Bi2Pb2S5, ultrathin sheet, bilayer, 180° twist, S above subsurface S by rev-vdW-DF2 => electron affinity 5.5 eV
CoPt3 (No. 221) by DFT-PBEsol => volume 14 Å³/atom; vs experimental value: volume = 14.06 Å³/atom (diffraction)
Co2IrMo (No. 40) by MS2 => net magnetic moment 0.5 μB/atom
Pt2Pd2Fe3Co3 (Pmm2), 1 + 1 superlattice by EAM (force field) => bulk modulus 189 GPa